Computed values

With DFT (r2SCAN), we obtain for the HgSiN2(11-20) surface [P3m1] (film thickness 7.8 Å) (remark: doubtful: the cells may differ in a second way, such as a distortion that only some of them made, so their differences needn't come from the stated change) a valence band maximum below the vacuum level of 5.97 eV. Calculations on the (010) surface of Mg2ZnO3 [Immm] (8.6 Å film) with DFT-PBE yield a valence band maximum below the vacuum level of 5.03 eV. With DFT (r2SCAN), we obtain for the α-cristobalite SiO2(001) surface [P41212] (film thickness 12.4 Å) a valence band maximum below the vacuum level of 8.44 eV. Experimentally, SiO2 (amorphous) has an ionisation energy of 9.4 eV. With DFT-PBE, we obtain for the Bi2Sb2Se3Te3(010) surface [Cm] (film thickness 8.4 Å) a valence band maximum below the vacuum level of 5.19 eV. Calculations on the cotunnite-type BaH2(001) surface (film thickness 15.5 Å) with DFT-PBE yield a valence band maximum below the vacuum level of 3.68 eV. Calculations on the In3P2As(11-20) surface [P3m1] (film thickness 8.4 Å) with DFT-PBEsol yield a valence band maximum below the vacuum level of 5.12 eV. With RPBE, we obtain for the (11-20) surface of HgZnSSe [P3m1] (10.1 Å film) a valence band maximum below the vacuum level of 5.57 eV. Calculations on an atomically thin sheet of SnBiSbTe4 [R3m] (2L) with r2SCAN+rVV10 (remark: doubtful) yield a valence band maximum below the vacuum level of 4.96 eV. With PBE+D3(BJ), we obtain for an atomically thin sheet of Sb2Se3 [Pnma] (2L) a valence band maximum below the vacuum level of 4.96 eV. Experimentally, Sb2Se3 (orthorhombic, Pbnm setting, Pnma) has an ionisation energy of 5.13 eV ((100) face, XPS valence band edge and secondary electron cut-off). With PBE+D3(BJ), we obtain for an atomically thin sheet of InScTe3 [Cm] (1-layer) (remark: doubtful) a valence band maximum below the vacuum level of 4.90 eV. With DFT-PBE, we obtain for the chalcostibite CuSbS2(100) surface (film thickness 9.2 Å) a valence band maximum below the vacuum level of 4.52 eV. As measured, CuSbS2 (Pnma) has an ionisation energy of 4.98 eV (XPS). Calculations on an atomically thin sheet of tungstenite (WS2) [P63/mmc] (3L) with DFT (LDA) yield a valence band maximum below the vacuum level of 5.47 eV. Experiment gives WS2 (R3m) an ionisation energy of 5.74 eV (film, 1 layer). With DFT-PBEsol, we obtain for the HfTiSe4(010) surface [Pc] (film thickness 12.9 Å) a valence band maximum below the vacuum level of 5.74 eV. Calculations on the InSb(110) surface (film thickness 6.9 Å) with DFT-PBEsol yield a valence band maximum below the vacuum level of 4.60 eV. Experiment gives the (110) surface of InSb (F-43m) an ionisation energy of 4.77 eV (single crystal, (110) face, 300 K, p-type, 5e14 cm-3, photoelectric emission). With PBE+D3, we obtain for the (010) surface of Cd4S3Se [Cm] (8.5 Å film) a valence band maximum below the vacuum level of 5.98 eV. With DFT-PBEsol, we obtain for the Ga2CO(11-20) surface [R3m] (film thickness 8.2 Å) a valence band maximum below the vacuum level of 5.04 eV. Calculations on the (010) surface of AlTaO4 [Pbcn] (16.9 Å film) with DFT (r2SCAN) yield a valence band maximum below the vacuum level of 7.35 eV. With DFT (LDA), we obtain for a sheet of 2H-MoTe2 [P63/mmc] (2 layers) a valence band maximum below the vacuum level of 5.11 eV. Experiment gives MoTe2 (P63/mmc) an ionisation energy of 4.9 eV ((0001) face, photoemission). Calculations on an atomically thin sheet of Mo2SeSTe2 with PBE+SOC (remark: doubtful) yield a valence band maximum below the vacuum level of 4.58 eV. Calculations on the α-Sn(001) surface [Fd-3m] (hydrogen-terminated film, 16.3 Å thick) with DFT-PBE yield a valence band maximum below the vacuum level of 4.55 eV. Calculations on the As2Sb2S3Te3(010) surface [C2/m] (film thickness 4.0 Å) with DFT-PBE yield a valence band maximum below the vacuum level of 5.30 eV. With DFT-PBE, we obtain for the Cs2ScInF6(110) surface [Fm-3m] (film thickness 13.4 Å) a valence band maximum below the vacuum level of 5.52 eV. With r2SCAN+rVV10, we obtain for the SnO2(0001) surface [P3221] (film thickness 8.4 Å) a valence band maximum below the vacuum level of 7.52 eV. In the lab, SnO2 (P42/mnm) shows an ionisation energy of 8.6 eV. With PBEsol+D3(BJ), we obtain for an atomically thin sheet of gamma-GaSe [R3m] (3L) (remark: doubtful) a valence band maximum below the vacuum level of 5.17 eV. Experiment gives GaSe (P-6m2) an ionisation energy of 5.4 eV (ultraviolet photoemission in ultrahigh vacuum). Calculations on the In3Ga2P3As2(010) surface [Cm] (film thickness 8.3 Å) with HSE06@PBE yield a valence band maximum below the vacuum level of 5.50 eV. With PBEsol+D3(BJ), we obtain for the InAl2SbAs2(100) surface [Imm2] (film thickness 10.5 Å) a valence band maximum below the vacuum level of 4.90 eV. Calculations on the GeSi2N4(010) surface [P21/m] (film thickness 4.4 Å) with HSE06@PBE yield a valence band maximum below the vacuum level of 6.74 eV. Calculations on an atomically thin sheet of alpha-SnO (2L) with WC yield a valence band maximum below the vacuum level of 4.43 eV. When SnO (P4/nmm) is measured, the ionisation energy is 4.65 eV (film, p-type, measured in air, photoelectron spectroscopy in air). Calculations on the In3PAsSb(11-20) surface [P3m1] (film thickness 8.7 Å) with DFT-PBEsol yield a valence band maximum below the vacuum level of 4.86 eV. With revPBE, we obtain for the Si3Ge(010) surface [Cc] (hydrogen-terminated film, 6.7 Å thick) a valence band maximum below the vacuum level of 4.19 eV. With PBE+D3(BJ), we obtain for an atomically thin sheet of In2SeS [P-3m1] (3L) (remark: doubtful) a valence band maximum below the vacuum level of 5.85 eV. With DFT-PBEsol, we obtain for the NaReO4(001) surface [I41/a] (film thickness 8.7 Å) a valence band maximum below the vacuum level of 8.05 eV.